Calculated properties

When pyrochlore Tl2Pt2O7 is calculated with derived from a search for surface states (r2SCAN) (remark: may differ on a face or cut of like energy; a learned potential puts a cut that couldn't be used 0.16 J/m² lower), the share of the crystal's semilocal gap that the face keeps is 11 %.
We ran r2SCAN meta-GGA on L12 FeNi3 and found that its largest atomic moment is 3.19 μB, its magnetisation is 1.43 T, its size of the spin polarisation at Fermi level is 57 % and its lead of parallel spins over the best other order is 112 meV per magnetic atom. Measurements on it find an ordered moment of 2.97 μB (Cu3Au type, for Fe, ordered, neutron diffraction) and a saturation magnetisation of 1.21 T (aged for maximum atomic ordering, approximate value).
We ran r2SCAN+rVV10 on Sm2ZrS5 (space group Pnma, orthorhombic) and found that its volume is 20.8 Å³ per atom.
When a neutral Sc vacancy in Sc2TiO5 (space group Cmc21) is calculated with r2SCAN meta-GGA, the change of the net moment by a vacancy is 1 μB.
We ran HSE06 hybrid DFT on CsAgTe2 (space group C2/m) and found that its theoretical band gap is 0.88 eV.
When the (100) surface of ZrTi (space group Pmma) is calculated with r2SCAN meta-GGA, the work function is 4.30 eV.
When Mg2GaPN4 (space group Pc) is calculated with r2SCAN meta-GGA, the theoretical band gap is 4.00 eV.
We ran r2SCAN+DMFT at 600 K with a fixed double counting, paramagnetic on W2Mn3Si (space group P63/mmc, hexagonal) (double counting: fixed, kelvin: 600) and found that its paramagnet's gap by DMFT is 0.0 eV.
We ran G0W0 from r2SCAN on MgTiN2 (space group R-3m, rhombohedral) and found that its theoretical least direct gap by G0W0 with spin-orbit coupling is 2.51 eV and its theoretical excess of the least direct gap over the band gap by G0W0 with spin-orbit coupling is 1.18 eV.
When Ba8Sr8Ti15SnO48 (space group Imm2, orthorhombic) is calculated with r2SCANh, the net moment is 0.00 μB per atom.
When Y2Sc2Ga2O (space group I4/mmm) is calculated with r2SCAN meta-GGA, the net moment is 0.00 μB per atom.
When monoclinic TaTe2 (space group C2/m, monoclinic) is calculated with optB86b-vdW, the volume is 26.3 Å³ per atom. As measured, it has a volume of 26.32 Å³/atom (diffraction).
When Nd3SbO7 (space group Cmcm, orthorhombic) is calculated with r2SCAN meta-GGA, the density is 6.88 g/cm³ and the energy above competing phases is -69 meV/atom.
We ran r2SCAN meta-GGA on RbSc3Te4 (space group P63/mmc) and found that its net moment is 0.00 μB per atom.
We ran HSE06 hybrid DFT on spinel ZnGa2O4 and found that its theoretical band gap is 4.46 eV.
When the (211) surface of Tb2Ni2Sn (space group P4/mbm) (no spin) is calculated with r2SCAN meta-GGA, the surface energy is 1.23 J/m².
We ran r2SCAN meta-GGA on stannite-type Cu2ZnGeSe4 and found that its net moment is 0.00 μB per atom.
We ran r2SCAN meta-GGA on PuIrGe2 (space group Immm) and found that its density is 12.45 g/cm³, its energy above competing phases is -27 meV/atom, its cohesive energy is 5.25 eV/atom and its states at Fermi level is 0.55 per eV per atom.
When InGa3As4 (space group P-43m) is calculated with HSE06+D3, the theoretical least direct gap is 1.16 eV, the theoretical band gap with spin-orbit coupling is 1.04 eV, the density is 5.55 g/cm³ and the energy above competing phases is 19 meV/atom. In the lab, In0.25Ga0.75As (alloy, F-43m) shows a band gap of 1.18 eV (film, strained on GaAs, optical measurement).
We ran r2SCAN+U on In3CrO6 (space group R-3, rhombohedral) (remark: the magnetic order is undecided) and found that its largest atomic moment is 2.48 μB, its magnetisation is 0.00 T and its lead of parallel spins over the best other order is -2 meV per magnetic atom.
When CaLaAl (space group P63/mmc, hexagonal) is calculated with r2SCAN meta-GGA, the root-mean-square Fermi velocity is 2.58 10⁵ m/s, the plasma frequency along a is 0.67 eV, the plasma frequency along b is 0.67 eV and the plasma frequency along c is 1.29 eV.
We ran HSE06 hybrid DFT on Ba8HfW16O51(TeO3)7 (space group Cm, monoclinic) and found that its theoretical band gap is 4.11 eV.
When Ba2AuInO4 (space group P4/mmm) is calculated with HSE06 hybrid DFT, the theoretical least direct gap is 3.20 eV.
We ran r2SCAN+rVV10 on BiGe3Te6 (space group P21/m, monoclinic) and found that its volume is 29.7 Å³ per atom.
We ran r2SCAN meta-GGA on a (11-21)-oriented surface of CaCdPb (space group P-62m, hexagonal) and found that its surface energy is 0.65 J/m².
When a (10-1)-oriented surface of CaAl2O4 (space group P21, monoclinic) (against: SiC) is calculated with r2SCAN meta-GGA, the semilocal ionisation energy is 7.72 eV and the semilocal electron affinity is 2.73 eV.
We ran r2SCAN meta-GGA on a (001)-oriented surface of Cu2ZnSiTe3S (space group Cm, monoclinic) and found that its surface energy is 0.39 J/m².
When WRu3 (space group P63/mmc, hexagonal) is calculated with r2SCAN meta-GGA, the volume is 14.0 Å³ per atom.
When a (112)-oriented surface of MgZnS2 (space group P-4m2, tetragonal) is calculated with the study of adsorption in HSE06+D4 (starting from r2SCAN+rVV10's structures), the adsorption energy of CO by HSE06+D4 is -0.56 eV.
We ran r2SCAN+rVV10 on K2Cu2Te5 (space group Cmcm, orthorhombic) and found that its elongation of the equilibrium shape is 1.14, its flatness of the equilibrium shape is 1.07, its share of the equilibrium shape on its main form of face is 30 %, its mean surface energy of the equilibrium shape is 0.39 J/m², its formation energy of a 5 nm particle is -0.419 eV per atom and its sphericity of the equilibrium shape is 0.96.
We ran r2SCAN meta-GGA on a (0001)-oriented surface of SrInGeH (space group P3m1, trigonal) and found that its surface energy is 0.54 J/m².
We ran r2SCAN meta-GGA on Pd4Ag3 (space group Immm, orthorhombic) (remark: −1.78 eV on another face) and found that its adsorption energy of S by r2SCAN is -1.242 eV.